Computed values

According to rev-vdW-DF2, ScGe2SbTe5 (P3m1) (+1.5% biaxial strain in the (0001) plane) has an a of 4.277 Å, a c of 16.87 Å, a theoretical density of 5.902 g/cm3, an average nearest-neighbour interatomic distance of 2.946 Å, a shortest Te–X distance (X in the first shell) of 2.899 Å and a maximum first-shell Te–neighbour separation r_max of 3.273 Å.

According to MS2, AuAgCu2 (P4/mmm) (remark: doubtful) has an average electron speed at the Fermi level of 8.708 10⁵ m/s.

According to PET-OMat-S+D3(BJ) (machine-learned potential), GaAl2N3 (P3m1) (+4.5% shear strain between [11-20] and [1-100]) has a strain-induced change in total energy of 9.361 meV per atom and a stress in shear of 6.151 GPa.

At the SevenNet-0+D3(BJ) (machine-learned potential) level, BaAl2TiO6 (R32) (remark: without LO-TO splitting) shows a top zone-centre optical mode of 825 cm⁻¹.

At the DFT-PBE level, NiFe (Pm-3m) shows a net spin moment of 1.8 μ_B/atom. In the lab, Fe0.5Ni0.5 (alloy, Fm-3m) shows a saturation moment per atom of 1.69 μB (experimental value quoted from Swartzendruber et al.).

At the DFT-PBEsol level, Fe3NiAs4 (Pm) shows a mean first-shell distance ⟨R⟩ for the As site of 2.452 Å.

At the GW (G0W0 from PBE) level, elpasolite Cs2LiLaCl6 (Fm-3m) (remark: doubtful: the result may have an error that comes from the set-up or the analysis) shows a calculated direct gap E_g,dir of 10.35 eV.

At the DFT-PBE level, Fe2GaN3 (Imm2) (+2.4% biaxial strain in the (100) plane) shows an average DOS within approximately ±0.2 eV of the Fermi level of 0.657 states/eV per atom, a strain-induced change in total energy of 12.49 meV per atom and an average in-plane normal stress (+ tensile, − compressive) of 7.942 GPa.